KH2OCl3 (#7) by HSE06@PBE -> calculated E_g 4.28 eV
(010)-oriented Ga3AlAs4 surface (#8), d_slab = 8.1 Å by HSE06@PBE -> calculated E_g 2.03 eV [lab value: Ga0.75Al0.25As (alloy, F-43m): band gap = 1.81 eV (film, 300 K, direct, reflectivity)]
marcasite FeS2 (Pnnm), (010) surface, 8.1 Å film by HSE (remark: doubtful) -> calculated E_g 1.35 eV
(10-11)-oriented t-tellurium surface, d_slab = 12.6 Å by rSCAN -> calculated E_g 0.00 eV [lab value: bulk Te (hexagonal, P3121): band gap = 0.32 eV (electrical conductivity)]
(11-20)-oriented KHgSb surface (#194), d_slab = 4.8 Å by GGA-PBEsol -> calculated E_g 0.95 eV [lab value: KHgSb (P63/mmc): band gap = 0.2 eV (roughly, an indirect gap, at 10 K, by angle-resolved photoemission, on a single crystal)]
TiW2 (#69) by GGA-PBE -> calculated E_g 0.00 eV
(100)-oriented lithium vanadium oxyfluoride surface (#12), d_slab = 8.8 Å by GGA-PBEsol -> calculated E_g 0.00 eV
cobalt monogermanide, thin film exposing the (100) face, with a thickness of about 11 Å by r²SCAN -> calculated E_g 0.00 eV
(010)-oriented orthorhombic molybdenum nickel boride surface, d_slab = 6.7 Å by GGA-PBEsol -> calculated E_g 0.00 eV [lab value: bulk Mo2NiB2 (Immm): band gap = 0 eV (metallic, no gap)]
In3AlGaAs5 (Cm), (010) surface, 4.2 Å film by GGA-PBEsol -> calculated E_g 1.59 eV
(001)-oriented ReSTe surface (#216), d_slab = 10.2 Å by HSE03 -> calculated E_g 0.00 eV
(110)-oriented MoCrAl surface (#107), d_slab = 8.8 Å by r²SCAN (remark: doubtful) -> calculated E_g 0.00 eV
Ni2TlS2, thin film exposing the (101) face, thickness ≈ 7 Å, Se substituted for the outermost S by r²SCAN+rVV10 -> calculated E_g 0.00 eV
aurous bromide (#138), nanosheet, 2L by vdW-DF-cx -> calculated E_g 1.57 eV
Hf4CN2 (#139) by r²SCAN -> calculated E_g 0.00 eV
zinc-blende tin monocarbide by HSE06@PBE -> calculated E_g 1.35 eV